DFT (r2SCAN) predicts that the (30-1) surface of Li5Mg2Ag5 [C2/m] has a workfunction of 3.58 eV.
r2SCAN+rVV10 predicts that Sc$_5$Rh$_4$Si$_6$ (scandium rhodium silicide) [Immm, orthorhombic] has an elastic shear modulus of 74 GPa and a Young's modulus (Y) of 189 GPa.
anisotropic Eliashberg theory in r2SCAN predicts that Mo$_2$C (molybdenum carbide) [P-31m, trigonal] has an anisotropic Eliashberg Tc with the r2SCAN functional (incl. SOC correction, if any) of 15.4 K.
Boltzmann equation in r2SCAN, with Pb's mass set to 137.3 predicts that margarosanite (PbCa$_2$Si$_3$O$_9$) (temperature: 300, mass of: Pb, mass: 137.3) has an off-diagonal share of the phonon thermal conductivity at room temperature from r2SCAN Boltzmann transport with one atomic species assigned a different mass of 20.53 %, a r2SCAN BTE 4ph share of heat-carrying phonon scattering at room temperature with mass substitution on one element of 8.2 %, a mean free path Λ$_{50}$ at which the normalized cumulative κ$_{lat}$ reaches 0.5 (r²SCAN BTE, one element's mass modified, T = 300 K) of 25.3 nm, a κ$_{ph}$,a (300 K, r2SCAN BTE, modified mass for one atomic species) of 2.07 W/(m·K), a b-axis lattice thermal conductivity at room temperature (BTE, r2SCAN) with the atomic mass of one element changed of 2.06 W/(m·K) and a κ$_{ph}$ ∥ c (300 K, phonon BTE, DFT-r2SCAN, modified mass for one element) of 1.68 W/(m·K).
DFT (r2SCAN) gives Ti5Nb3 [P4/mmm] a root mean square Fermi velocity of 2.40 10⁵ m/s, an a-axis plasma energy ħω_p of 3.42 eV, a ħω_p,b of 3.42 eV and an ω$_p$,c of 2.70 eV.
hybrid DFT (HSE06) predicts that ZnPt3O6 [Cmmm] has a maximum directional lattice thermal conductivity κ$_{lat}$ at room temperature (BTE with HSE06 force constants) of 30.64 W/(m·K).
AMSET without the carriers' screening of phonons (r2SCAN's bands fitted to HSE06's, with spin-orbit coupling) predicts that CuAl3As2Se2 [P-4m2] has an AMSET-calculated electron mobility μ$_e$ at 600 K of 64 cm²/(V s), a (S²σ)_max (n-type, T = 600 K, AMSET) of 24.8 μW/(cm K²), a S (AMSET, n$_e$ = 10¹⁹ cm⁻³, T = 600 K) of -383 μV K⁻¹, a maximum n-type thermoelectric figure of merit at 600 K for an assumed κ$_L$ of 0.88, a μ$_e$ (AMSET, 600 K, second-best axis) of 84 cm²/(V s) and a polar optical phonon scattering rate of electrons in the pure crystal at 600 K of 59.5 per ps.
DFT (r2SCAN) predicts that CuLaOSe [P4/nmm, tetragonal] has a formation energy per atom of -2.22 eV atom⁻¹.
DFT (r2SCAN) predicts that the Ta-Ir-Al compound TaIr$_4$Al$_3$ [P4/mmm, tetragonal] has a formation energy per atom of -0.84 eV atom⁻¹.
DFT (r2SCAN) gives the Ca-Cu-In compound CaCuIn$_2$ [Cmcm, orthorhombic] an ω$_p$,mid/ω$_p$,max (principal values) of 0.86, a flat-surface solar absorptance of 39 %, a daylight transmittance at a film thickness of 10 nm of 18.9 %, a −ε′/ε″ (555 nm) of 0.17, a reflectance R at λ = 555 nm of 61 % and a polarization-dependent reflectance difference (555 nm) of 8 points.
Boltzmann equation in r2SCAN gives Sr$_3$Ta$_4$O$_{12}$ (strontium tantalum oxide) [Im-3, cubic] (remark: without scattering by electrons; metallic, and in good metals electrons carry most of the heat; the lattice part leaves out scattering by electrons, so may be too high) an electronic thermal conductivity at room temperature from the Wiedemann–Franz law (r2SCAN) of 52.00 W/(m·K), a lattice thermal conductivity anisotropy ratio κ$_{max}$/κ$_{min}$ at room temperature (BTE, r2SCAN) of 1.00, a minimum principal component of κ$_{ph}$(300 K) from the BTE at the r²SCAN level of 6.53 W/(m·K) and an average lattice thermal conductivity at room temperature (r2SCAN) of 6.53 W/(m·K).
DFT (r2SCAN) predicts that the (111) surface of CaAgPO4 [Cmcm] has an ionization energy of 5.13 eV.
DFT (r2SCAN) gives the La-Zn compound LaZn$_4$ [Cmcm, orthorhombic] a volume per atom of 19.1 Å³/atom. In the lab, it shows a volume of 20.01 Å³/atom (296 K, diffraction).
DFT (r2SCAN) predicts that Sr$_4$GeN$_4$ [C2/c, monoclinic] has a formation energy per atom of -0.76 eV atom⁻¹.
DFT (r2SCAN) gives MgIn$_5$O$_8$ (magnesium indium oxide) [F-43m, cubic] a minimum plasma frequency over all directions of 2.89 eV, a ħω_p (largest principal component) of 2.89 eV, an a-axis plasma energy ħω_p of 2.89 eV, a ħω_p,b of 2.89 eV, an ω$_p$,c of 2.89 eV and a root mean square Fermi velocity of 7.07 10⁵ m/s.
DFT (r2SCAN) predicts that BaRhSn [Pnma] has a volume per atom of 25.7 Å³/atom.